DFT results

Calculations on monoclinic ordered PdTe₀.₅Se₀.₅S in P2₁ (at 4 GPa) with rVV10 yield an a-axis lattice constant of 6.222 Å, a lattice parameter b of 6.144 Å, a lattice parameter c of 6.272 Å, a D_calc of 6.697 g/cm3, an avg. NN distance rNN of 2.421 Å and a smallest first-neighbour distance of sulfur of 2.280 Å.
Calculations on orthorhombic RuCuAl₂ in Cmme with GGA-PBE yield an a-axis lattice constant of 5.107 Å, a lattice parameter b of 8.215 Å, a lattice parameter c of 5.162 Å, a D_calc of 6.704 g/cm3, an avg. NN distance rNN of 2.560 Å and a smallest first-neighbour distance of ruthenium of 2.567 Å.
With GGA-PBE, we obtain for HfNbCN in R3m (-0.5% uniaxial strain along [0001]) an a-axis lattice constant of 3.198 Å, a lattice parameter c of 15.66 Å, a D_calc of 10.68 g/cm3, an avg. NN distance rNN of 2.245 Å, a smallest first-neighbour distance of nitrogen of 2.279 Å and a largest N–ligand distance in the first coordination shell of 2.286 Å.
When NaAg2 (Fd-3m) at ambient pressure is measured, a = 7.923 Å (quoted from Kienast). With GGA-PBEsol, we obtain for cubic NaAg₂ in Fd3̄m (at 2.5 GPa) an a-axis lattice constant of 7.746 Å, a D_calc of 6.824 g/cm3, an avg. NN distance rNN of 2.896 Å and an average Ag-site bond length (6 nearest neighbors) of 2.739 Å.
Measurements on unstrained PbSnS3 (orthorhombic, Pnma) find a density of 5.96 g/cm³. Calculations on rhombohedral PbSnS₃ in R3m ((0001) in-plane biaxial strain of +0.8%) with rev-vdW-DF2 yield an a-axis lattice constant of 3.858 Å, a lattice parameter c of 28.54 Å, a D_calc of 5.713 g/cm3, an avg. NN distance rNN of 2.664 Å, a smallest first-neighbour distance of tin of 2.630 Å and a largest Sn–ligand distance in the first coordination shell of 2.683 Å.
Calculations on rhombohedral PbGeMo₂Te₆ in R3 with rev-vdW-DF2 yield an a-axis lattice constant of 7.244 Å, a lattice parameter c of 19.69 Å, a D_calc of 6.886 g/cm3, an avg. NN distance rNN of 2.774 Å, a smallest first-neighbour distance of lead of 3.122 Å and a largest Pb–ligand distance in the first coordination shell of 3.700 Å.
With PBE+U, we obtain for rhombohedral Ba₂Gd₃Al₉ in R3m an a-axis lattice constant of 5.710 Å and a lattice parameter c of 35.49 Å.
Calculations on tetragonal Cr₆RuIrN₂ in P4/mmm ((001) in-plane biaxial strain of +1%) with GGA-PBE yield an a-axis lattice constant of 3.846 Å, a lattice parameter c of 7.575 Å, a D_calc of 9.384 g/cm3, an avg. NN distance rNN of 2.066 Å, a smallest first-neighbour distance of iridium of 2.701 Å and a largest Ir–ligand distance in the first coordination shell of 2.720 Å.